[optB88-vdW] HgCl (space group I4/mmm): lattice constant a = 4.501 Å, lattice constant c = 11.071 Å; vs measured: a = 4.459, c = 11 Å (tetragonal)
[G0W0 from r²SCAN] Li2In2GeS6 (space group Cc), on the r2SCAN structure: calculated least direct gap = 3.77 eV; vs measured: band gap 3.45 eV (powder)
[r²SCAN+rVV10] Pr3Ga3Ge2O10S3 (space group P-62c): lattice constant a = 10.055 Å, lattice constant c = 7.390 Å
[r²SCAN+D4] B1 LaSe: lattice constant a = 6.088 Å; vs measured: a = 6.048 Å (diffraction)
[r2SCAN] PbFeO(BO₃) (space group Pnma): volume = 12.6 Å³/atom; vs measured: volume 12.39 Å³/atom (293 K, diffraction)
[vdW-DF3-opt2] ErPt₂ (space group Fd3̄m): formation energy = -1.13 eV/atom; vs measured: formation enthalpy -323.3 kJ/mol (powder, direct synthesis calorimetry)
[PBEsol] NaClO3 (space group P213): electronic permittivity = 2.42; vs measured: electronic permittivity 2.26 (square of refractive index, labelled sodium D line)
[BLYP] MnGeP₂ chalcopyrite (remark: in its own antiferromagnetic order): net magnetic moment = 0.00 μB/atom
[PBE] Ti₂SnC MAX phase (space group P6₃/mmc): lattice constant a = 3.174 Å, lattice constant c = 13.806 Å; vs measured: a = 3.163, c = 13.675 Å
[revPBE+D3] rock salt ZrC: formation energy = -0.95 eV/atom; vs measured: formation enthalpy -197 kJ/mol (fcc metal sublattice, 298 K)
[r²SCAN0] Mg₃Al₂Si₃O₁₂ (space group Ia3̄d) (remark: without LO-TO splitting): highest zone-center phonon frequency = 1103 cm-1
[PBE0] Mg3Sb2 (space group P-3m1), on the r2SCAN+rVV10 structure: calculated band gap = 1.21 eV; vs measured: band gap 0.82 eV (hexagonal)
[PBEsol] spinel CdCr2Se4 (space group Fd-3m): longitudinal speed of sound = 4.35 km/s, transverse speed of sound = 2.10 km/s, Debye temperature = 251 K; vs measured: Debye temperature 237 K (polycrystal, calorimetric, low-temperature heat capacity)
[B3LYP] Co₂Al₅ (space group P6₃/mmc): formation energy = -0.41 eV/atom; vs measured: formation enthalpy -294 kJ/mol (ε)
[r2SCAN] USi₃ (space group Pm3̄m): volume = 16.1 Å³/atom; vs measured: volume 16.36 Å³/atom (diffraction)
[vdW-DF3-opt2] alpha-MnMoO₄ (space group C2/m): spin moment of Mn = 3.88 μB